{"compound": "FeMg3O8Si2", "space_group": "Pmc21", "system": "+2.25% uniaxial strain along [010]", "method": "DFT-PBEsol", "largest on-site spin moment [μ_B]": 3.572, "elastic strain energy [meV/atom]": 3.925, "uniaxial stress (tension positive) [GPa]": 5.556}
{"compound": "Al3CoTi2", "space_group": "Pmm2", "method": "DFT-PBEsol", "magnetization M [Bohr magnetons per atom]": 0.04}
{"compound": "HgSe2Zn", "space_group": "P63mc", "method": "DFT-HSE06", "theoretical VBM–CBM gap [eV]": 0.47}
{"compound": "Co11Rh", "space_group": "Pmm2", "system": "at 10 GPa", "method": "DFT (LDA)", "density of states within about 0.4 eV of the Fermi energy [states/eV per atom]": 1.307, "DOS spin polarization near EF [%]": -2.48, "largest on-site spin moment [μ_B]": 1.576}
{"compound": "CoNiRuSi6", "space_group": "P3m1", "method": "SevenNet-l3i5 (machine-learned potential)", "lowest Γ-point phonon frequency excluding acoustic modes (imaginary reported as negative) [cm-1]": 79.90}
{"compound": "Ag4Mg3Sc", "space_group": "Im-3m", "method": "r2SCAN+rVV10", "density of states within about 0.4 eV of the Fermi energy [states/eV per atom]": 0.530}
{"compound": "Al4As3Sb", "space_group": "R3m", "method": "GFN1-xTB (tight binding)", "lowest Γ-point phonon frequency excluding acoustic modes (imaginary reported as negative) [cm-1]": -26.18}
{"compound": "CdCl6Ge", "system": "2D slab", "method": "MACE-MPA-0 (machine-learned potential)", "average in-plane Young's modulus of the sheet [N/m]": 15.31}
{"compound": "CoRh", "space_group": "P-3m1", "method": "DFT-PBE", "cell length a [Å]": 2.642, "c-axis length [Å]": 12.64, "mass density [g cm⁻³]": 10.55, "nearest-neighbor distance averaged over all atoms [Å]": 2.546, "shortest Rh nearest-neighbor distance [Å]": 2.600}
{"compound": "MgNSbSi", "space_group": "P3m1", "system": "+1% uniaxial strain along [0001]", "method": "DFT-PBEsol", "elastic strain energy [meV/atom]": 0.626, "uniaxial stress (tension positive) [GPa]": 0.997}
{"compound": "B2Ba2CuO6", "space_group": "R-3m", "system": "at 12 GPa", "method": "PET-OMat-S (machine-learned potential)", "V/N [Å3/atom]": 11.5, "observed": "B2Ba2CuO6 (Pnma) at ambient pressure: volume 14.30 Å³/atom (diffraction)"}
{"compound": "O7Pb3Zr2", "space_group": "I4/mmm", "system": "at 6 GPa", "method": "DFT-PBEsol", "direction-averaged hole mass mh (harmonic mean) [m_0]": 0.500}